Simulation summary

TiSnSi8C10 in Pm / PBE (remark: doubtful: it includes the strain energy of another functional's geometry) / formation enthalpy -0.04 eV atom⁻¹
β-Si3N4 / PBEsol+D3(BJ) (remark: doubtful: it includes the strain energy of another functional's geometry) / formation enthalpy -1.34 eV atom⁻¹ [experiment: formation enthalpy -828 kJ/mol (powder, 298.15 K, fluorine combustion calorimetry)]
NbWS3Se in Pmm2 / SCAN (remark: doubtful: it includes the strain energy of another functional's geometry) / formation enthalpy -0.95 eV atom⁻¹
ordered Cs2Hf0.5Zr0.5Br6 in R-3m / r2SCAN (remark: doubtful: it includes the strain energy of another functional's geometry) / formation enthalpy -2.05 eV atom⁻¹
BaZrTe6 in Amm2 / vdW-DF-cx (remark: doubtful: it includes the strain energy of another functional's geometry) / formation enthalpy -0.72 eV atom⁻¹
TaMo3CN3 in P3m1 / r2SCAN / formation enthalpy -0.54 eV atom⁻¹
TaW2ZrSe8 in Pmm2 / LDA (remark: doubtful: it includes the strain energy of another functional's geometry) / formation enthalpy -0.72 eV atom⁻¹
PdPt3Al3Ge in P1 / PBE (remark: doubtful: it includes the strain energy of another functional's geometry) / formation enthalpy -0.82 eV atom⁻¹
Li4AlTaO6 in Amm2 / SevenNet-0 (machine-learned potential) / formation enthalpy -2.52 eV atom⁻¹
LaCu2Ni3 in P6/mmm / optB86b-vdW / formation enthalpy -0.27 eV atom⁻¹ [experiment: formation enthalpy -128.3 kJ/mol (298 K)]
ordered Sc0.6Al0.4N in C2/m / PBEsol / formation enthalpy -1.72 eV atom⁻¹
Hf3TiAuZn in Cm / PBEsol / formation enthalpy -0.31 eV atom⁻¹
ZrSnS2Se2 in Pm / PBE+D3(BJ) / formation enthalpy -0.93 eV atom⁻¹
Na2AgIn3S6 in C2/m / LDA (remark: doubtful: it includes the strain energy of another functional's geometry) / formation enthalpy -0.82 eV atom⁻¹
TiSnSe4, nanosheet / PET-MAD-S 1.6 (machine-learned potential) / formation enthalpy -0.80 eV atom⁻¹
tetragonal YBa2Cu3O6 / PBE / formation enthalpy -1.89 eV atom⁻¹
MnNiCl2I2 in Cm / LDA / formation enthalpy -0.68 eV atom⁻¹
Pb3ZrTi2O9 in Pm / PBEsol / formation enthalpy -2.44 eV atom⁻¹
R-Nb2O5 / PBE / formation enthalpy -2.70 eV atom⁻¹ [experiment: Nb2O5 (phase not stated): formation enthalpy -462.96 kcal/mol (298 K)]
HgZn5S4Se2 in Cm / PET-OMAD-S (machine-learned potential) / formation enthalpy -0.66 eV atom⁻¹
W2MoGe6 in C222 / LAK (remark: doubtful: it includes the strain energy of another functional's geometry) / formation enthalpy 0.24 eV atom⁻¹
ordered Sb2Te0.25S2.75, nanosheet / LDA / formation enthalpy -0.23 eV atom⁻¹
Li4AgCl3Br2 in Immm / PBEsol / formation enthalpy -1.49 eV atom⁻¹
W2TiVS5Te3 in Cm / PET-OMat-S (machine-learned potential) (remark: doubtful: it includes the strain energy of another functional's geometry) / formation enthalpy -0.64 eV atom⁻¹